First-principles data

DFT (PBEsol) predicts that Pt7Ag2 in P-31m has a lowest optical-branch frequency at the BZ center (negative for an imaginary mode) of 62.26 cm-1.
MACE-MPA-0 (machine-learned potential) gives BiSbOS2 in Cmc21 a bulk modulus B of 24 GPa.
HSE06 hybrid DFT predicts that Au3Pt(11-20) in R-3m (t_film = 8.5 Å) has a computed band gap E_g of 0.00 eV.
r2SCAN meta-GGA predicts that ordered Mg0.4Zn0.6Te(100) in I-4m2 (t_film = 6.6 Å) has a computed E_g (direct) of 2.077 eV.
DFT (PBEsol) predicts that Ge substituting for Al in Fe3Al in I4/mmm (1 in 8) has a lattice parameter a of 3.985 Å, a c lattice constant of 11.39 Å, a ⟨d_NN⟩ (dopant site, 8-fold coordination) of 2.425 Å and a ΔV/V (per-atom volumes) of -0.143 %.
PBEsol+DMFT gives CoIrGe2(110) in Fm-3m (t_film = 8.5 Å) a computed band gap E_g of 0.00 eV.
GAM predicts that CdNi3O7 in R-3 has an atomic volume of 12.2 Å³ per atom.
r2SCAN meta-GGA gives a Ga_Au center in InAu2Ca in Fm-3m (1/16 substitution) a lattice parameter a of 6.989 Å, a ⟨d_NN⟩ (dopant site, 8-fold coordination) of 3.054 Å and a ΔV/V (per-atom volumes) of 0.119 %.
r2SCAN meta-GGA gives a neutral Y-on-Ca antisite in CaYSc2Se4 in P2/m (32-atom cell, from the pure elements) a formation enthalpy of 0.47 eV.
WC gives a neutral In-on-Ag antisite (site 4 of 7) in Ag13In3 in Amm2 (32-atom cell) a DOS within ~0.4 eV of E_F of 0.272 states/eV per atom.
DFT (PBEsol) predicts that Ni5SrP2(010) in Immm (t_film = 12.9 Å) has a surface energy σ of 1.64 J/m².
r2SCAN meta-GGA gives wulfenite (PbMoO4) in I41/a a density ρ of 6.790 g/cm^3, an average nearest-neighbor distance of 1.918 Å, a lattice parameter a of 5.460 Å, a c lattice constant of 12.05 Å and a mean interatomic distance between lead and its 8 nearest neighbouring atoms of 2.625 Å. In experiments on PbMoO4 (I41/a), the density is 6950 kg/m³ (scheelite, 298 K) and a = 5.435, c = 12.11 Å (wulfenite).
HSEsol predicts that NiPt3Fe4(110) in P4/mmm (t_film = 7.5 Å) (remark: doubtful: it includes the strain energy of another functional's geometry) has a surface energy σ of 2.34 J/m².
DFT (PBEsol) predicts that Sr substituting for K in KCa2O6I in R3 (1 in 4) has a computed energy gap between occupied and unoccupied states of 0.000 eV.
r2SCAN meta-GGA gives a 2D form of TlMoOCl4 a highest spin moment of any atom of 0.470 μ_B.
HISS+SOC gives La2O3(0001) in R-3c (t_film = 10.3 Å) an IP of 3.93 eV.
SevenNet-0 (machine-learned potential) gives Ru3CoCr12 in Fm-3 an atomic volume of 12.2 Å³ per atom.
MACE-MPA-0 (machine-learned potential) predicts that Pd substituting for Si in Heusler MnCo2Si in Fm-3m (1 in 8) has an energy of substitution of 2.29 eV.
WC gives Au substituting for Rh in WMoIrRh in Pmmm (1 in 8) a DOS within ~0.4 eV of E_F of 0.582 states/eV per atom.
B1WC predicts that substitutional vanadium on the Ti site in tetragonal TiPbO3 (25% V doping) (remark: doubtful: it relaxed to a cell whose proportions differ from the given one's by over 8%) has a computed widest DOS gap near the Fermi level E_F of 2.522 eV, a computed energy gap between occupied and unoccupied states of 2.522 eV, a net spin magnetization integrated over the cell of 1 μ_B and a highest spin moment of any atom of 0.956 μ_B.
DFT (PBEsol) gives Al4Ni5Zr in P4/mmm a DOS within ~0.2 eV of E_F of 0.592 states/eV per atom.
HSE06+D3(BJ) predicts that a neutral Se interstitial in HfTaSe in P4/nmm (24-atom cell, from the pure elements) (remark: doubtful: it includes the strain energy of another functional's geometry) has a formation enthalpy of 1.41 eV.
MACE-MPA-0 (machine-learned potential) predicts that CrB2 in R-3m has an atomic volume of 7.8 Å³ per atom. As measured, CrB2 (P6/mmm) has a volume of 7.82 Å³/atom (diffraction).
HSE06 hybrid DFT gives SmNa3Br6(11-20) in R-3 (t_film = 3.7 Å) a magnetic moment per atom of 0.50 μB/atom.
r2SCAN meta-GGA predicts that Ga3Al2As5 in C2/m has an atomic volume of 18.7 Å³ per atom.
HSEsol gives the (110) surface of WMoSi2 in P4mm (6.7 Å film) a work function of 4.57 eV.
r2SCAN meta-GGA gives NbZr3HfN5(110) in I4mm (t_film = 4.5 Å) a DOS within ~0.2 eV of E_F of 0.472 states/eV per atom.
DFT (PBEsol) gives a neutral V_Ti center (site 1 of 2) in Ti6C5O in C2/m (36-atom supercell) a DOS within ~0.4 eV of E_F of 0.241 states/eV per atom.
DFT-LDA gives SnTe5 in P2/m (remark: doubtful: it includes the strain energy of another functional's geometry) an E_form of -0.05 eV per atom.
r2SCAN meta-GGA predicts that CoIrTiGe(100) in I-4m2 (t_film = 9.6 Å) has a surface energy σ of 2.34 J/m².
HSE06 hybrid DFT predicts that P substituting for Se (site 3 of 4) in Cd3HgSe4 in Pm (25% P) has a computed widest DOS gap near the Fermi level E_F of 0.835 eV and a computed energy gap between occupied and unoccupied states of 0.000 eV.
r2SCAN meta-GGA gives a neutral Ti_Ir center in GaIr2Ti in P4/mmm (32-atom supercell) a DOS within ~0.4 eV of E_F of 0.468 states/eV per atom.